Calculated properties

## cubic perovskite KNbO3, (001) plane strained biaxially by +1.5%
PBEsol results
strain energy: 7.880 meV/atom
⟨σ∥⟩ (tension positive): 6.423 GPa

## MoReS4, sheet
r2SCAN results
lattice parameter a: 5.480 Å
lattice parameter b: 6.408 Å
average nearest-neighbor distance: 2.380 Å
vertical height h between the lowest and highest atoms: 3.220 Å
shortest Mo–neighbor distance in the first coordination shell: 2.406 Å
maximum first-shell bond length around molybdenum: 2.448 Å

## 27R-SiC (space group R3m), -2.4% uniaxial strain along [1-100]
PBEsol results
conduction-band effective mass: 0.39 m_e
expt.: unstrained SiC (phase not stated): electron mass 0.6 m_e (mean value)

## Sr2ZrOsO6 (space group P4/mmm)
MACE-MPA-0 (machine-learned potential) results
ΔEf: -2.57 eV/atom

## In3GaP2As2 (space group Amm2), at a pressure of 2 GPa
PBE+D3(BJ) results
computed smallest valence-to-conduction band gap at the same k-point: 0.313 eV

## VWO5 (space group Pmn21)
PBE results
ΔEf: -2.20 eV/atom

## Mg4SSeTe2 (space group P4/mmm)
PBEsol results
computed bandgap: 0.81 eV

## Zr2HfTiO8 (space group Immm)
PBEsol results
hole effective mass (harmonic mean over directions): 1.994 m_e

## D022 TiAl3 (space group I4/mmm)
vdW-DF-cx results
electronic DOS in a window of about ±0.2 eV centered on the Fermi energy: 0.444 states/eV per atom
mean Fermi velocity ⟨vF⟩: 4.559 10⁵ m/s

## Mn2PCl (space group P3m1), ferromagnetic configuration
HSE06 results
magnetic moment per atom: 1.94 Bohr magnetons per atom

## cubic AlAs, [001] axis strained uniaxially by -1.2%
GFN1-xTB (tight binding) results
strain energy: 0.433 meV/atom
applied uniaxial stress (σ > 0 for tension): -0.530 GPa

## MoMn5Ir2 (space group Amm2)
MACE-MPA-0 (machine-learned potential) results
VRH shear modulus G: 77.65 GPa
Hill-averaged Young's modulus: 191.6 GPa

## Sn4ZrGe3 (space group P3m1)
rSCAN results
remark: doubtful: it includes the strain energy of another functional's geometry
ΔEf: 0.19 eV/atom

## TiHfNb3Ru5 (space group Pm)
PBE results
ΔEf: -0.43 eV/atom

## LuAl3O6 (space group R3)
HSE03 results
computed smallest valence-to-conduction band gap at the same k-point: 6.656 eV

## WPCl (space group P-6m2)
LAK results
electronic DOS in a window of about ±0.2 eV centered on the Fermi energy: 0.585 states/eV per atom

## MgNiFe4O8 (space group R3m), strained +3.38% in shear between [11-20] and [0001]
WC results
magnetic moment per atom: 0.82 Bohr magnetons per atom
expt.: MgNiFe4O8 (alloy, Fd-3m): saturation moment per atom 0.2132 μB (nanostructure, 5 K, SQUID saturation magnetization)

## WMo2 (space group P-3m1), (0001) plane strained biaxially by +3.6%
r2SCAN results
remark: without LO-TO splitting
ω_max(Γ): 211 cm⁻¹

## Mg4CuO5 (space group R-3m)
PBE results
computed bandgap: 0.00 eV

## Sr2Bi2O4BrCl (space group Amm2)
HSE06@PBE results
computed smallest valence-to-conduction band gap at the same k-point: 4.493 eV

## YScN2 (space group C2/m), +1.6% uniaxial strain along [100]
SevenNet-0 (machine-learned potential) results
remark: without LO-TO splitting
ω_max(Γ): 611 cm⁻¹

## YScAlN3 (space group P3m1)
r2SCAN results
hole effective mass (harmonic mean over directions): 0.440 m_e

## Ca2ZrHfO6 (space group R3m)
SCAN results
remark: doubtful: it includes the strain energy of another functional's geometry
ΔEf: -3.58 eV/atom

## orthorhombic CaCl2 (space group Pnnm), -1% biaxial strain in the (100) plane
PBEsol results
computed bandgap: 5.26 eV
expt.: unstrained CaCl2 (Pnnm): band gap 10.5 eV (single crystal, XPS and quantum yield)